DFT results

Ag1 Ni4 Sb1 Sn2 in I4/mmm, No. 139 by DFT-PBEsol → density of states N(E) averaged over approximately EF ± 0.2 eV 0.666 states/eV per atom
F6 Hf1 In1 Na1 in P312, No. 149, under biaxial strain of +1% in the (101̄0) plane by hybrid DFT (HSE06) → cell length c 5.797 angstrom, crystal density 4.101 g cm⁻³, mean nearest-neighbour distance 2.126 angstrom, shortest center-to-vertex distance in the In coordination polyhedron 2.832 angstrom, longest In bond length in the first coordination shell 2.874 angstrom, relative change in the (101̄0) interplanar spacing -0.904 %
Mg2 S4 Sn1 in I4̄2m, No. 121 by PET-MAD-S 1.6+D3(BJ) (machine-learned potential) → E_form -1.19 eV/atom
SrCoZnGa2 in P4/mmm by DFT (r2SCAN) → reflectivity at 589 nm 51.75 %, refractive index at a wavelength of 589 nm 4.519, imaginary part of the refractive index at 589 nm 2.647, refractive index at a wavelength of 193 nm 1.075, imaginary part of the refractive index at 193 nm 1.938
C₁₇H₂₂O₅S in P1, No. 1, under 1.5 GPa pressure by PET-OMat-S+D3(BJ) (machine-learned potential) → volume 8.2 A^3/atom; vs observed: C17H22O5S (P1) at ambient pressure: volume = 9.11 Å³/atom (100 K, diffraction)
Cu3 Ni2 in Immm, No. 71, +2% biaxial strain in (100), no Poisson relaxation by MACE-MPA-0 (machine-learned potential) → strain energy Es 9.757 meV/atom, mean in-plane normal stress in the tension-positive convention 6.457 GPa
Cd6ZnS2Se5 in R3m, -3.6% biaxial strain in the (0001) plane by DFT (r2SCAN) → volume 25.9 A^3/atom
N5 Y4 Zr1 in I4/m, No. 87 by PET-MAD-S 1.6 (machine-learned potential) → frequency of the lowest Γ-point optical mode (negative values denote imaginary frequencies) 88.40 cm⁻¹
Ag3 Co3 Cu1 Ir1 in P4̄m2, No. 115 by PET-OMat-S (machine-learned potential) → volume 14.0 A^3/atom
Co4InSn2Sb in I4/mmm by DFT-PBEsol → crystal density 8.855 g cm⁻³, mean nearest-neighbour distance 2.517 angstrom, unit-cell edge length a 5.098 angstrom, cell length c 10.24 angstrom, average nearest-neighbor distance at the 6-coordinate Co site 2.553 angstrom
Ni1 Pd5 in P6̄2m, No. 189 by DFT (r2SCAN) (remark: doubtful: the run may have ended in a false, metastable or unconverged electronic or spin state) → density of states N(E) averaged over approximately EF ± 0.2 eV 1.233 states/eV per atom, near-EF spin polarization -64.62 %
Co4 Sc5 Sn1 in P4/mmm, No. 123 by PET-OMat-S (machine-learned potential) → stiffness matrix element C44 42.15 GPa, Poisson's ratio νH in the Hill approximation 0.294, vL (polycrystal) 5.200 km s⁻¹, transverse elastic wave velocity in the polycrystal 2.808 km s⁻¹, ΘD (elastic) 364.2 K